Computed values

In the lab, unstrained NbTe2 (phase not stated) shows a band gap of 0 eV (metallic, no gap). HSE06+D3(BJ) gives 1T-niobium(IV) telluride (+1.5% uniaxial strain along [11-20]) a computed energy band gap of 0.0 eV.
MACE-MPA-0+D3(BJ) (machine-learned potential) gives Cd3ZnO4 [P-43m] (-0.5% biaxial strain in the (110) plane) a cell volume per atom of 15 A^3/atom.
In experiments on K2SiH6 (Fm-3m), the highest zone-centre phonon is 1739 cm⁻¹ (powder, Raman). LDA gives K2PtCl6-type potassium hexahydridosilicate (remark: without LO-TO splitting) an ω_max(Γ) of 1745 1/cm.
HSE06 predicts that CdCoNiPb [F-43m] has a ΔE_f of 0.1 eV/atom.
HISS+SOC predicts that InGaAl4P2As4 [Cm] has a computed energy band gap of 2.3 eV.
MACE-MPA-0 (machine-learned potential) gives gamma′-TiCo3 (-1.5% biaxial strain in the (001) plane) (remark: without LO-TO splitting) an ω_max(Γ) of 288 1/cm.
PBEsol predicts that In3IrAu2 [P4/mmm] (on the lattice of Mg3IrAu2) has a computed energy band gap of 0.0 eV.
MACE-MPA-0 (machine-learned potential) gives Ba4Hf3ZrO12 [P4/mmm] a ΔE_f of -3.5 eV/atom.
LDA predicts that Mg2NiO3 [P-3m1] has a magnetic moment per atom of 0.3 Bohr magnetons per atom.
r2SCAN gives Sr2Ir3Cu [R-3m] a cell volume per atom of 19 A^3/atom.
r2SCAN gives BaPAs [P2_1/m] a volumetric mass density of 4.844 g cm⁻³, a mean nearest-neighbour distance of 2.664 Å, a lattice parameter a of 4.954 Å, a length of lattice vector b of 3.789 Å, a c of 8.927 Å and a lattice angle β of the conventional cell of 95.60 deg.
HSE06 predicts that Ba2MnTeO6 [Fm-3m] (remark: not the ground state; without LO-TO splitting) has an ω_max(Γ) of 719 1/cm.
PET-MAD-S 1.6 (machine-learned potential) predicts that SrCuPF [P4/nmm] has a bulk modulus B of 75 GPa.
r2SCAN predicts that Be3Cd3Se2Te4 [P3m1] has a computed energy band gap of 0.9 eV.
r2SCAN predicts that CsBrF2 [R-3m] (-1.5% biaxial strain in the (0001) plane) has a computed energy band gap of 3.6 eV.
PBEsol predicts that LuTaSe4 [P2/c] (-3% uniaxial strain along [010]) (remark: without LO-TO splitting) has an ω_max(Γ) of 269 1/cm.